Computed values

We ran r²SCAN on intermetallic Hf2Pd3Cu3 [R32, #155] and found that its volume is 15.1 Å³ per atom.
We ran r²SCAN on intermetallic Sc6Pd2Zn [Immm, #71] and found that its volume is 20.9 Å³ per atom.
We ran r²SCAN+rVV10 on C14H20N2O3S [P-1, #2] and found that its volume is 8.9 Å³ per atom.
When LuNi2O4 [Fd-3m] is calculated with r²SCAN+U, the volume is 11.3 Å³ per atom.
We ran r²SCAN on intermetallic Ca2ScPt2 [C2/c, #15] and found that its volume is 24.1 Å³ per atom.
When Tl3CeSb2Te6 [C2/m, #12] is calculated with r²SCAN+rVV10, the volume is 34.6 Å³ per atom.
When the palladium gallium arsenide Pd7GaAs2 [I4/mmm, #139] is calculated with r²SCAN, the volume is 15.9 Å³ per atom.
When intermetallic MnIr5Ga4 [P4/mmm, #123] is calculated with r²SCAN, the volume is 13.9 Å³ per atom.
When Sr3Zn4Ge2 [C2/m] is calculated with r²SCAN, the volume is 24.6 Å³ per atom.
We ran r²SCAN on Y2PdAl8 [P4/mmm] and found that its volume is 18.6 Å³ per atom.
When the yttrium niobium nitride Y4NbN5 [I4, #79] is calculated with r²SCAN, the volume is 13.7 Å³ per atom.
We ran r²SCAN on intermetallic Ti3Zn4Ga2 [C2/m, #12] and found that its volume is 15.0 Å³ per atom.
When the potassium calcium protactinium selenide K3Ca2PaSe6 [C2/m, #12] is calculated with r²SCAN+rVV10, the volume is 29.2 Å³ per atom.
When Y3GeO2 [Immm, #71] is calculated with r²SCAN, the volume is 17.7 Å³ per atom.
We ran r²SCAN on Rb2CO3 [P2_1/c, #14] and found that its volume is 18.0 Å³ per atom. In experiments on it, the volume is 17.97 Å³/atom (diffraction).
We ran r²SCAN on the lithium barium lanthanum sulfide LiBaLaS3 [Pnma, #62] and found that its volume is 24.3 Å³ per atom.
We ran r²SCAN+rVV10 on Al2(SeO3)3·6H2O [P-62c] and found that its volume is 10.8 Å³ per atom.
We ran r²SCAN on intermetallic Co3Ni5 [Cmmm, #65] and found that its volume is 10.6 Å³ per atom.
When the holmium nickel boride HoNi2B2 [C2/c, #15] is calculated with r²SCAN, the volume is 11.8 Å³ per atom. In the lab, HoNi2B2 (C2/c) shows a volume of 12.08 Å³/atom (diffraction).
When intermetallic Ca2Au4In3 [Cmce, #64] is calculated with r²SCAN, the volume is 22.6 Å³ per atom.
We ran r²SCAN on the magnesium hafnium niobium nitride Mg2HfNbN4 [P2/m, #10] and found that its volume is 10.8 Å³ per atom.
When Hg3HfO2F6 [R-3m] is calculated with r²SCAN+rVV10, the volume is 14.8 Å³ per atom.
We ran r²SCAN on Pt2GaSn [Pnma] and found that its volume is 18.2 Å³ per atom.
We ran r²SCAN on NaPbCuS2 [P2/c] and found that its volume is 24.1 Å³ per atom.
We ran r²SCAN+U+rVV10 on the nickel manganese iodide NiMnI6 [C2/m, #12] and found that its volume is 33.5 Å³ per atom.
We ran r²SCAN+rVV10 on C8H7N9O8 [P-1, #2] and found that its volume is 10.1 Å³ per atom.
When the sodium copper rhodium fluoride NaCuRhF6 [P4_2nm, #102] is calculated with r²SCAN+U, the volume is 12.1 Å³ per atom.
We ran r²SCAN on intermetallic BaCaAgAu [Amm2, #38] and found that its volume is 30.5 Å³ per atom.
We ran r²SCAN on the magnesium hafnium tantalum nitride Mg2HfTa3N6 [C2/m, #12] and found that its volume is 10.6 Å³ per atom.
When the scandium cobalt silicide ScCo3Si7 [R-3c, #167] is calculated with r²SCAN, the volume is 12.7 Å³ per atom.
We ran r²SCAN on the copper platinum oxide Cu4PtO5 [P2/m, #10] and found that its volume is 11.2 Å³ per atom.
When the manganese rhodium germanide Mn5Rh6Ge [Immm, #71] is calculated with r²SCAN, the volume is 13.9 Å³ per atom.